Simulation summary

compound; symmetry; functional; heat of formation [eV atom⁻¹]; experiment
tetragonal europium orthovanadate; I41/amd, no. 141; r2SCAN; -3.00; -
β-sodium disulfide; -; optB88-vdW; -0.97; formation enthalpy = -398 kJ/mol (powder, 298.15 K, experimental value quoted from the National Bureau of Standards tables)
zincblende copper(I) fluoride; -; LAK; -1.20; -
tungsten tetraboride (WB4); P63/mmc, no. 194; revPBE+D3; -0.31; -